LiBa2CuP2 in P-6m2 / SevenNet-l3i5 (machine-learned potential) / lowest zone-centre optic mode frequency (negative when imaginary): 62.65 cm-1
PtAu3 in I4/mmm, (100) surface, 8.2 Å film / PBEsol / density of states N(E) averaged over approximately EF ± 0.2 eV: 0.368 states/eV per atom
Pt2AuAg8 in C2/m / PBEsol / density of states N(E) averaged over approximately EF ± 0.4 eV: 0.329 states/eV per atom / shear modulus (VRH average): 41.13 GPa / Hill Young's modulus EH: 112.9 GPa / νH: 0.372 / speed of sound (longitudinal, polycrystalline): 3.878 km s⁻¹ / vt (polycrystal): 1.749 km s⁻¹
FrNbOBr4 in C2, neutral Fr vacancy, 35-atom cell / r2SCAN / mean radial displacement of the defect's first coordination shell (positive outward): -0.059 Å / maximum host-atom displacement: 0.688 Å
Ir4Rh5 in I4/mmm, neutral rhodium-on-iridium antisite, 27-atom cell, Rh-rich / r2SCAN / defect formation energy: 0.0 eV
MgZn3S4 in Pmm2 / RS-DDH / calculated largest eigenvalue gap in the neighborhood of the Fermi level: 3.781 eV / calculated occupied-unoccupied gap: 3.781 eV; vs observed: Zn0.75Mg0.25S (alloy, P63mc): band gap 3.95 eV (film, 300 K, optical transmission)
α-MoB2 in P6/mmm, Y substituting for Mo, 1 in 8 / r2SCAN+SOC / density of states N(E) averaged over approximately EF ± 0.4 eV: 0.424 states/eV per atom
Ta2MoN3 in Pmc21 / r2SCAN+SOC / density of states N(E) averaged over approximately EF ± 0.4 eV: 0.411 states/eV per atom
Ca3Pt2Ni7 in R-3m, neutral Ca vacancy (16-fold site), 36-atom cell / PBEsol / mean radial displacement of the defect's first coordination shell (positive outward): -0.042 Å / maximum host-atom displacement: 0.273 Å
MgMnP in P4/nmm, Sn substituting for Mg, 1 in 8 / r2SCAN+rVV10 / substitution energy: 2.2 eV
Mg2Pd2Ga3, (001)-oriented slab, about 12 Å thick (on the ordered crystal's own axes) / r2SCAN / electron work function: 4.1 eV
RhCo2Ni in P4mm, (110) surface, 7.2 Å film / PBEsol / electron work function: 4.9 eV
ScNiP(100) in Pnma, 6.3 Å film / LDA / electron work function: 4.3 eV
Fe15Pd in Pm-3m, neutral iron vacancy (site 1 of 4), 32-atom cell, Fe-rich / r2SCAN / defect formation energy: 2.0 eV
B2 TiRu, ruthenium-site aluminum, 1 in 16 / LDA / density of states N(E) averaged over approximately EF ± 0.4 eV: 0.394 states/eV per atom
D03 Fe3Ge, iron-site nickel (next to 4 Fe and 4 Ge), 1 in 24 / PET-OMat-S (machine-learned potential) / substitution energy: -0.4 eV
CaRu2Ga3 in Cmcm, ruthenium-site cobalt, 1 in 8 / HSE06 / density of states N(E) averaged over approximately EF ± 0.4 eV: 0.401 states/eV per atom
RbK4F5 in C2/m / HSE06 / minimum distance between any two atoms: 2.652 Å
ScZr4Cu in P4/mmm, (110) surface, 8.9 Å film / r2SCAN / mean nearest-neighbour distance: 2.880 Å / z_max − z_min of the slab's atomic positions: 7.011 Å / minimum distance between any two atoms: 2.710 Å
PdNi3(11-20) in R-3m, 7.7 Å film / vdW-DF2 / net magnetization: 0.6 μ_B/atom
Sr3AsBi in Pmmn / PBEsol (remark: without LO-TO splitting) / highest-frequency Γ mode without LO–TO splitting: 162 cm-1
Sc2HfIn3 in P4/mmm / MACE-MPA-0 (machine-learned potential) / shear modulus (VRH average): 43.34 GPa / Hill Young's modulus EH: 109.3 GPa / elastic stiffness c11: 129.8 GPa / elastic stiffness c12: 39.41 GPa / elastic stiffness c13: 58.24 GPa / elastic stiffness c33: 117.0 GPa
MnNi3TeSe3 in R3m / optB86b-vdW (remark: doubtful: it includes the strain energy of another functional's geometry) / ΔHf: -0.3 eV per atom
CuTa2O6 in P-1, Ti substituting for Ta, 1 in 8 / HSE06 (remark: not the ground state; doubtful) / calculated largest eigenvalue gap in the neighborhood of the Fermi level: 1.953 eV; vs observed: undoped CuTa2O6 (phase not stated): band gap 2.4 eV (approximate)
InAl3PAs3 in P3m1, Se substituting for P (next to 3 Al and 1 In), 1 in 6 / PBEsol / calculated largest eigenvalue gap in the neighborhood of the Fermi level: 0.576 eV / calculated occupied-unoccupied gap: 0.000 eV
IrB in P63/mmc, boron-site aluminum, 1 in 16 / vdW-DF2 / density of states N(E) averaged over approximately EF ± 0.4 eV: 0.165 states/eV per atom
RbMnVCl6 in P312 / r2SCAN (remark: doubtful) / density of states N(E) averaged over approximately EF ± 0.2 eV: 0.633 states/eV per atom
Lu3TeSe2H3 in R32 / PBEsol / mean atomic volume: 16 Å3/atom
Pb4Cd2SnTe7 in Cm, Ag substituting for Pb (site 2 of 4), 1 in 12 / PBEsol / cell parameter a: 7.640 Å / lattice constant b: 4.423 Å / cell parameter along the c axis: 25.46 Å / average bond length at the dopant site (6 nearest neighbors): 3.028 Å / relative change in volume per atom: -1.874 %
In4GaP4As(100) in Imm2, 8.2 Å film / HSE06 / mean nearest-neighbour distance: 2.488 Å / z_max − z_min of the slab's atomic positions: 6.977 Å / minimum distance between any two atoms: 2.342 Å
MgAg2Zn in Fm-3m / MGGAC / density of states N(E) averaged over approximately EF ± 0.4 eV: 0.269 states/eV per atom
CdZn2Te3 in Cmc21, (100) surface, 6.6 Å film / HSEsol / calculated minimum direct band gap: 2.966 eV